Calculated properties

crystal & symmetry & lab value & method & calculated band gap [eV] \\
\hline
YbBiCl6 & C2 & - & HSE06 hybrid DFT & 2.87 \\
CsTe2O6 & R-3m & band gap 1.36 eV (powder, diffuse reflectance) & GW (G₀W₀@r²SCAN) & 1.67 \\